Simulation summary

## CoAg2Cu [P2/m, No. 10]
EAM (force field) results
lowest optical phonon at the zone centre (negative if imaginary): 62.36 cm⁻¹

## MoSe2, sheet
HSE06 hybrid DFT results
electron affinity: 3.6 eV

## Nb5As6 [P6_3/mcm, No. 193]
LAK results
density of states within about 0.4 eV of the Fermi level: 0.565 states/eV per atom

## Ge2Si5C5 [P3m1, No. 156], at a pressure of 1 GPa
GFN1-xTB (tight binding) results
remark: doubtful: it relaxed to a cell whose proportions differ from the given one's by over 8%
calculated band gap: 0.0 eV

## NbSeTe [P-6m2], P-6m2 order with 5% unlike pairs
PET-OMat-S (machine-learned potential) results
remark: doubtful: it includes the strain energy of another functional's geometry
energy relative to the P-6m2 order with 30% unlike pairs: -7.830 meV/atom

## GeBi4Te7 [P-3m1, No. 164]
HSE06@PBE results
calculated band gap: 0.7 eV
lab value: band gap = 0.17 eV (layered, alternating Bi2Te3 quintuple and GeBi2Te4 septuple layers, PbBi4Te7 type, single crystal, 23 K, ARPES)

## AlB3As4 [Imm2, No. 44]
PBE+D3(BJ) results
volume: 19 Å³ per atom

## MoZr2Se6 [C2/m, No. 12]
r2SCAN meta-GGA results
remark: not the ground state
net magnetic moment: 0.2 μB per atom